DFT results

1. ordered Ta₁.₅Nb₀.₅O₅ (Cm, #8), biaxially strained by +0.8% in the (001) plane: PET-OMat-S+D3(BJ) (machine-learned potential) volume 14 Å³ per atom
2. ZnW₈ (I4/mmm, #139): PET-OMat-S (machine-learned potential) volume 16 Å³ per atom
3. germanium-IV: DFT (LDA) volume 20 Å³ per atom [lab value: Ge (Fd-3m): volume = 22.64 Å³/atom (298 K, diffraction)]
4. V₂Y₂O₇ (Fd3̄m, #227): MACE-MPA-0 (machine-learned potential) volume 12 Å³ per atom
5. Ir2P3N (P21): DFT-PBEsol volume 14 Å³ per atom
6. ZrIr2SiGe (I4mm): SOGGA11 volume 16 Å³ per atom
7. MoTi₃Si₄ (Pmmm, #47), biaxially strained by -3% in the (001) plane: DFT-r2SCAN volume 14 Å³ per atom
8. PdRu₃Sc₄ (I4/mmm, #139): DFT-PBEsol volume 16 Å³ per atom
9. RhLi₅O₄ (C2/m, #12): MACE-MPA-0 (machine-learned potential) volume 10 Å³ per atom
10. SnOsVLi (F4̄3m, #216): MS0 volume 15 Å³ per atom
11. Ga₂B₂P₃Sb (R3m, #160): DFT-r2SCAN volume 18 Å³ per atom
12. SrBaGeS₄ (P2₁/m, #11), under uniaxial strain of -0.8% in the [100] direction: MACE-MPA-0 (machine-learned potential) volume 27 Å³ per atom